First-principles data

Task: estimate the r2SCAN result for YNbSe₄ (space group C2/c, No. 15) (+2% biaxial strain in the (010) plane).
Answer: a-axis lattice constant 8.323 Å, lattice parameter b 13.92 Å, length of lattice vector c 6.571 Å, ρ_calc 5.403 g/cm^3, mean NN distance 2.600 Å and shortest Nb–neighbor distance in the first coordination shell 2.451 Å

In experiments on MgCo6P4 (P-6m2), a = 6.609, c = 3.38 Å (X-ray diffraction).
Q: What does r2SCAN give for MgCo6P4 (space group P-6m2)?
A: The a-axis lattice constant is 6.496 Å, the length of lattice vector c is 3.344 Å, the ρ_calc is 6.819 g/cm^3 and the mean NN distance is 2.251 Å.

Q: What does r2SCAN give for IrPd₃ (space group Pm-3m, No. 221)?
A: The a-axis lattice constant is 3.884 Å, the ρ_calc is 14.50 g/cm^3 and the mean NN distance is 2.746 Å.

Task: estimate the r2SCAN result for KLiCu₂Br₄ (space group I222, No. 23).
Answer: a-axis lattice constant 6.786 Å, lattice parameter b 7.833 Å, ρ_calc 3.673 g/cm^3 and mean NN distance 2.457 Å

Q: What does r2SCAN give for Bi₄SeTe₅ (space group C2/m, No. 12)?
A: The a-axis lattice constant is 19.50 Å, the lattice parameter b is 4.391 Å, the length of lattice vector c is 8.677 Å, the ρ_calc is 7.124 g/cm^3, the mean NN distance is 2.954 Å and the conventional-cell β is 103.0 degrees.

Q: What does r2SCAN give for Sc2InAlN4 (space group Pm)?
A: The a-axis lattice constant is 5.234 Å, the lattice parameter b is 3.431 Å, the length of lattice vector c is 6.007 Å, the ρ_calc is 4.429 g/cm^3, the mean NN distance is 2.000 Å and the conventional-cell β is 90.14 degrees.

Task: estimate the r2SCAN result for Ti₆Nb₂VZn₃ (space group Cmmm, No. 65) (+1.2% biaxial strain in the (001) plane).
Answer: a-axis lattice constant 4.598 Å, lattice parameter b 13.83 Å, length of lattice vector c 6.108 Å, ρ_calc 6.159 g/cm^3, mean NN distance 2.728 Å and shortest V–neighbor distance in the first coordination shell 2.704 Å

Measurements on Mo (Im-3m) find a = 3.15 Å and a density of 10.3 g/cm³ (drawn).
Task: estimate the r2SCAN result for Mo.
Answer: a-axis lattice constant 3.150 Å, ρ_calc 10.19 g/cm^3, mean NN distance 2.728 Å, shortest Mo–neighbor distance in the first coordination shell 2.728 Å and largest Mo–ligand distance in the first coordination shell 2.728 Å

Task: estimate the r2SCAN result for Ta₄Nb₄MnFe (space group Cmmm, No. 65) (+0.8% uniaxial strain along [010]).
Answer: a-axis lattice constant 4.480 Å, lattice parameter b 16.37 Å, length of lattice vector c 4.481 Å, ρ_calc 12.19 g/cm^3, mean NN distance 2.735 Å and shortest Fe–neighbor distance in the first coordination shell 2.699 Å

Q: What does HSE06 give for Sr₃CaSe₈ (space group P2, No. 3) (+2.4% uniaxial strain along [001])?
A: The a-axis lattice constant is 8.731 Å, the lattice parameter b is 4.652 Å, the length of lattice vector c is 9.484 Å, the ρ_calc is 4.510 g/cm^3, the mean NN distance is 2.656 Å and the shortest Se–neighbor distance in the first coordination shell is 2.409 Å.

Measurements on unstrained InN (cubic, F-43m) find a density of 6.97 g/cm³ (X-ray). Measurements on unstrained InN (zincblende, F-43m) find a = 4.97 Å.
Task: estimate the r2SCAN result for cubic InN (+1.2% uniaxial strain along [111]).
Answer: a-axis lattice constant 5.015 Å, ρ_calc 6.787 g/cm^3, mean NN distance 2.170 Å, shortest In–neighbor distance in the first coordination shell 2.170 Å, largest In–ligand distance in the first coordination shell 2.177 Å and average transverse strain -0.293 %

Task: estimate the r2SCAN result for BaRh₂Sn (space group R-3m, No. 166) (-0.75% uniaxial strain along [0001]).
Answer: a-axis lattice constant 4.579 Å, length of lattice vector c 16.65 Å, ρ_calc 7.612 g/cm^3, mean NN distance 2.784 Å, shortest Ba–neighbor distance in the first coordination shell 3.132 Å and largest Ba–ligand distance in the first coordination shell 3.132 Å